DFT results

[DFT (PBEsol)] Rb3TaO8 [I-42m]: volumetric mass density = 4.727 g/cm3, ⟨d_NN⟩ = 1.868 Å, lattice parameter a = 7.063 Å, c-axis length = 7.962 Å, mean nearest-neighbour (NN) distance of rubidium for a coordination number of 4 = 2.810 Å; vs observed: a = 7.06, c = 8.07 Å (K3CrO8 type)
[DFT (PBE)] NbMo3S8 [P-6m2], neutral Mo vacancy (site 1 of 2), 36-atom cell: density of electronic states g(E) within roughly 0.4 eV on either side of the Fermi level = 0.409 states/eV per atom
[r2SCAN meta-GGA] In4GaAs5 [R3m], (11-20) surface, 6.4 Å film: calculated electronic band gap = 0.62 eV; vs observed: Ga0.2In0.8As (alloy, F-43m): band gap 0.51 eV (film, 300 K, direct, epitaxial single crystal on (100) GaAs, n = 1e17 to 1e18 cm-3, electroreflectance)
[vdW-DF-C09] cubic Laves phase Ni₂Y: volume per atom = 14.5 Å3/atom; vs observed: volume 15.04 Å³/atom (diffraction)